ordered Hf₀.₅Zr₀.₅O₂ (Pmmn)
functional: DFT-PBE
distance from oxygen to the furthest atom in its first coordination sphere: 2.077 Å

Ge1 O6 Pb1 Ti2 (I4mm)
functional: DFT-PBE
directional harmonic mean hole mass ⟨1/mh*⟩⁻¹: 0.871 mₑ

ordered Ga₁.₅Al₀.₅O₃ (R3̄)
functional: MACE-MPA-0 (machine-learned potential)
atomic volume: 9.7 Å³ per atom

Sn1 Te2 (P6₃mc)
functional: RPBE+D3
density of states within about 0.2 eV of the Fermi energy: 0.498 states/eV per atom

C2 Mo1 Ta1 (P4/mmm), +2% uniaxial deformation along [110]
functional: DFT-PBE
density of states within about 0.2 eV of the Fermi energy: 0.478 states/eV per atom
total energy per atom referenced to zero strain: 7.937 meV per atom
uniaxial stress (tension positive): 11.54 GPa

B2 VRu (Pm-3m)
functional: DFT-PBE
remark: doubtful: it includes the strain energy of another functional's geometry
enthalpy of formation: -0.21 eV per atom

Al2 As1 Bi2 In1 (Cm)
functional: DFT-PBEsol
Bi-site bond length averaged over the 4 nearest neighbours: 2.787 Å

O3 Pb1 Sn2 (P4/nmm), +1.5% uniaxial deformation along [001]
functional: rev-vdW-DF2
atomic volume: 19.1 Å³ per atom

GeZr2O6 (I4/mmm)
functional: DFT-PBEsol
atomic volume: 10.4 Å³ per atom

Ag1 K5 Te3 (P6̄2m)
functional: HSE06@PBE
calculated electronic band gap: 1.89 eV

ordered GeS₀.₅Te₀.₅ (Cm), (001)-plane biaxial strain: +2%, cell clamped out of plane
functional: GLLB-SC
calculated electronic band gap: 0.68 eV

As3 Cd4 Rb1 (R3̄m), (0001)-plane biaxial strain: +2%, cell clamped out of plane
functional: DFT-PBE
average nearest-neighbor distance: 2.847 Å
minimum first-shell distance around As: 2.682 Å
distance from arsenic to the furthest atom in its first coordination sphere: 3.233 Å

Ge1 Hf1 O8 Sn2 (Pm), cell parameters taken from HfTi₂GeO₈
functional: DFT-PBEsol
ΘD (elastic): 210.6 K

smithsonite (ZnCO₃)
functional: DFT-PBEsol
directional harmonic mean hole mass ⟨1/mh*⟩⁻¹: 1.661 mₑ

ordered ZnS₀.₅Te₀.₅ (P3m1)
functional: SevenNet-0 (machine-learned potential)
atomic volume: 24.8 Å³ per atom

N1 V1 (P6₃mc)
functional: DFT-PBE
remark: doubtful: it includes the strain energy of another functional's geometry
relative energy (rocksalt phase = 0): 171.5 meV per atom

PtNi2Si6 (P-3m1), on the lattice of CoNi2Si6
functional: rVV10
density of states within about 0.2 eV of the Fermi energy: 0.273 states/eV per atom

Br2 F2 Ti1 (Cmmm), under biaxial strain of +0.8% in the (010) plane
functional: MACE-MPA-0+D3(BJ) (machine-learned potential)
total energy per atom referenced to zero strain: 1.378 meV per atom
half-trace of the in-plane stress tensor (compression negative): 1.077 GPa

Bi1 O4 V1 (Cmmm)
functional: DFT-PBEsol
atomic volume: 12.7 Å³ per atom
experiment: Bi1 O4 V1 (Pbcn): volume 13.51 Å³/atom (diffraction)

S1 Se1 Sn4 Te2 (P4/mmm)
functional: DFT-r2SCAN
enthalpy of formation: -0.27 eV per atom

SrAl2ZrO6 (R32), at 4 GPa
functional: LAK
calculated electronic band gap: 4.15 eV

Bi1 Ge1 Sb3 Te7 (P3m1)
functional: DFT-r2SCAN
calculated minimum vertical band gap: 0.242 eV

LaNbO4 (I41/a), at 3 GPa
functional: PET-MAD-S 1.6 (machine-learned potential)
remark: without LO-TO splitting
highest optical phonon frequency at Γ: 766 cm⁻¹
experiment: LaNbO4 (monoclinic fergusonite, C2/c) at ambient pressure: highest zone-centre phonon 803.4 cm⁻¹ (powder, 300 K, Raman spectroscopy)

Tl4Ga4S3Se5 (P3m1)
functional: PBE0
calculated electronic band gap: 1.27 eV

Al3 As4 Ga4 P3 (R3m)
functional: DFT-PBE
directional harmonic mean hole mass ⟨1/mh*⟩⁻¹: 0.177 mₑ

Fe1 Mn1 P2 (Cc)
functional: PET-OMat-S (machine-learned potential)
atomic volume: 11.7 Å³ per atom

Rb2CaH4 (I4/mmm), -2% biaxial strain in the (110) plane
functional: HSE06@PBE
calculated minimum vertical band gap: 4.471 eV

C3 Ta2 Zr1 (C2/m)
functional: MACE-MPA-0 (machine-learned potential)
E − E(Immm ordering): -16.08 meV per atom

ordered MoS₁.₅Se₀.₅ (P6̄m2)
functional: HSE06@PBE
calculated electronic band gap: 1.22 eV
experiment: MoS1.5Se0.5 (alloy, P63/mmc): optical gap 1.79 eV (1 layer, photoluminescence)

BiRuFe2O6 (R3), +1.8% shear strain between [0001] and [1-100]
functional: DFT-PBE
average nearest-neighbor distance: 1.991 Å
minimum first-shell distance around O: 1.929 Å
distance from oxygen to the furthest atom in its first coordination sphere: 2.290 Å

ordered Ge₀.₂₅Si₀.₇₅ (P3m1)
functional: DFT-PBE
atomic volume: 21.2 Å³ per atom

In1 N3 Sc1 Y1 (I4mm), under biaxial strain of -3% in the (100) plane
functional: GW (G0W0@PBEsol)
calculated electronic band gap: 1.27 eV